Calculated properties

HSE06@PBE gives orthorhombic SiS2 ((001)-plane biaxial strain: +0.8%) a calculated VBM–CBM gap of 3.74 eV.

HSE06@PBE gives ordered AlSe0.5S0.5 in #187 (same cell size and shape as Ga2SeS) a calculated minimum vertical band gap of 2.924 eV.

PBEsol gives ordered Al0.2Sc0.8N in #87 ([001] axis strained by +1.5%, remaining dimensions unchanged) (remark: doubtful: the gap is so narrow that the bands may be inverted) a hole effective mass mh* harmonically averaged over directions of 0.374 m_0.

HSE06 predicts that Na6O2BrI in #123 has a calculated VBM–CBM gap of 3.22 eV.

r2SCAN predicts that MgInAlO4 in #160 (uniaxially strained by +2% along [1-100]) has an average electron effective mass of 0.32 m_0.

PET-MAD-S 1.6 (machine-learned potential) gives ordered InP0.5As0.5 in #122 (uniaxially strained by +0.5% along [001]) an atomic volume of 27.1 Å^3/atom.

PBEsol gives CoNiGeSi in #25 (uniaxially strained by +1.6% along [001]) a maximum first-shell Co–neighbour separation r_max of 2.951 Å and a mean ε_trans of -0.507 %.

PBEsol predicts that BaLaFe2O6 in #225 ([111] axis strained by -3%, remaining dimensions unchanged) has a density of states within about 0.2 eV of the Fermi energy of 0.335 states/eV per atom, a near-EF spin polarization of -48.92 %, a maximum site-projected spin moment of 2.653 μB, an energy difference ΔE with respect to the unstrained lattice of 11.47 meV per atom and an applied uniaxial stress (σ > 0 for tension) of -10.56 GPa.

PBEsol gives rock-salt HgS in Fm-3m a density of states within about 0.2 eV of the Fermi energy of 0.436 states/eV per atom, a ⟨vF⟩ of 5.650 10⁵ m/s, a modulus of rigidity (Hill average) of 21.63 GPa, a Young's modulus (Voigt–Reuss–Hill average) of 59.66 GPa, a C11 of 106.6 GPa and a C12 of 70.39 GPa.

MACE-MPA-0 (machine-learned potential) predicts that CsCl-type IrAl (uniaxially strained by -1% along [111]) has an energy difference ΔE with respect to the unstrained lattice of 1.528 meV per atom and an applied uniaxial stress (σ > 0 for tension) of -3.652 GPa.

PBE+D3(BJ) predicts that MgI2 in R-3m (+3% biaxial strain in the (0001) plane, other dimensions held) has an avg. NN distance rNN of 2.950 Å, a shortest I nearest-neighbour distance of 2.950 Å and a maximum first-shell I–neighbour separation r_max of 2.950 Å.

PBE gives Ag5CuSn2 in #6 ((001)-plane biaxial strain: +3%) a maximum first-shell Ag–neighbour separation r_max of 3.165 Å.

MACE-MPA-0 (machine-learned potential) gives LiCaPb2 in #216 a frequency of the lowest Γ-point optical mode (negative values denote imaginary frequencies) of 60.31 cm⁻¹.

PBE gives Mg6ZnS7 in R-3m (-1.5% uniaxial strain along [0001]) a mean ε_trans of 0.335 %.

PBE predicts that Heusler TaRu2Al in #225 (external pressure of 15 GPa) has a unit-cell edge length a of 6.071 Å, a D_calc of 12.17 g cm⁻³, an avg. NN distance rNN of 2.629 Å, a shortest Ta nearest-neighbour distance of 2.629 Å, a maximum first-shell Ta–neighbour separation r_max of 2.629 Å and a ΔV/V0 of -5.332 %. Experimentally, TaRu2Al (Fm-3m) at ambient pressure has a = 6.13 Å (powder X-ray diffraction).

rev-vdW-DF2 gives TlSbPF in R3m (+1.5% uniaxial strain along [1-100]) a unit-cell edge length a of 3.905 Å, a D_calc of 6.572 g cm⁻³, an avg. NN distance rNN of 2.610 Å, a shortest F nearest-neighbour distance of 2.586 Å, a maximum first-shell F–neighbour separation r_max of 2.593 Å and a mean ε_trans of -0.824 %.